Calculated properties

Compound	Symmetry	Case	observed	Functional	Remark	Calculated bandgap [eV]
Ce$_4$H(NH$_2$)$_3$N$_4$	Cm, monoclinic	-	-	DFT (PBEsol)	-	1.4
YBiO$_2$Cl$_2$	Imma, orthorhombic	-	-	r2SCAN+D4	-	4.3
BaPoO3	Pnma	-	-	hybrid DFT (HSE06)	-	4.5
LiBaRh4	P-6m2	-	-	DFT (r2SCAN)	-	0.0
Ra2Sc2O5	I4/mmm	no spin	-	DFT (r2SCAN)	-	2.5
LiZnPS$_4$	I$\bar{4}$, tetragonal	-	band gap 3.38 eV (powder, optical gap)	hybrid DFT (HSE06)	-	3.8
CuThNTe	P4/nmm, tetragonal	-	-	hybrid DFT (HSE06)	-	1.8
spodumene (LiAlSi$_2$O$_6$)	-	-	-	DD-r2SCANH	-	9.8
Bi(IO$_3$)$_2$Br	C2, monoclinic	-	-	hybrid DFT (HSE06)	-	3.7
Nd$_2$PO$_2$Cl	P2$_1$/m, monoclinic	-	-	hybrid DFT (HSE06)	4f levels left out	0.2
NaAlSe$_2$	I4/mcm, tetragonal	-	-	hybrid DFT (HSE06)	-	3.2
monoclinic Cu$_2$SiS$_3$	-	-	band gap 2.56 eV (powder)	hybrid DFT (HSE06)	-	2.5
Li$_2$SiF$_6$	P4$_2$/mnm, tetragonal	-	-	DFT (r2SCAN)	-	9.4
ordered Ga$_{0.8}$Al$_{0.2}$As	Cmc2$_1$, orthorhombic	-	Ga0.8Al0.2As (alloy, F-43m): band gap 1.7 eV (film, host layers of quantum well solar cell)	hybrid DFT (HSE06)	-	1.7
Cd(HF)(AsF6)2	P21/c	-	-	PBE0	-	7.6
Re3B	C2/m	-	Re3B (Cmcm): band gap 0 eV (a metal, no gap)	DFT (PBEsol)	-	0.0
KLiO	P4/nmm, tetragonal	-	-	HSE06+D3	-	5.6
ordered BaZr$_{0.5}$Ti$_{0.5}$O$_3$	Fm$\bar{3}$m, cubic	-	BaZr0.5Ti0.5O3 (alloy, Pm-3m): band gap 3.3 eV (diffuse reflectance)	hybrid DFT (HSE06)	-	3.9
La$_5$P$_4$Se	Immm, orthorhombic	-	-	r2SCAN+rVV10	-	0.0
CsSrH$_3$	Pm$\bar{3}$m, cubic	-	-	hybrid DFT (HSE06)	-	3.9
K2YInO4	P2/m	start: r²SCAN	-	GW (G0W0 from r2SCAN)	-	4.7
CdSiO$_3$	R$\bar{3}$, rhombohedral	-	CdSiO3 (P21/c): band gap 5.1 eV (powder, 10 K, synchrotron UV-VUV luminescence excitation edge)	hybrid DFT (HSE06)	-	4.2
Hf$_2$N$_2$S	P6$_3$/mmc, hexagonal	-	-	DFT (r2SCAN)	-	1.2
tetragonal BaNi$_2$As$_2$	-	-	band gap 0 eV (metallic, no gap)	DFT (PBE)	-	0.0
TlTmTe$_2$	R$\bar{3}$m, rhombohedral	-	-	r2SCAN+rVV10	4f levels left out	0.8
Cu$_3$TaTe$_2$Se$_2$	Cmm2, orthorhombic	-	-	hybrid DFT (HSE06)	-	1.9
TaON	R$\bar{3}$m, rhombohedral	-	TaON (P21/c): band gap 2.5 eV	hybrid DFT (HSE06)	-	3.3
KMgCl3	P63/mmc	-	-	r2SCAN+rVV10	-	5.7
Tb$_2$PtAl$_6$Si$_4$	R$\bar{3}$m, rhombohedral	-	-	DFT (r2SCAN)	4f levels left out	0.0
Y$_2$ZrSe$_5$	Pnma, orthorhombic	-	-	hybrid DFT (HSE06)	-	1.6
NaNiCoO$_4$	P2/m, monoclinic	-	-	hybrid DFT (HSE06)	-	1.9
BaMo$_4$P$_3$	P4/mmm, tetragonal	-	-	DFT (PBE)	-	0.0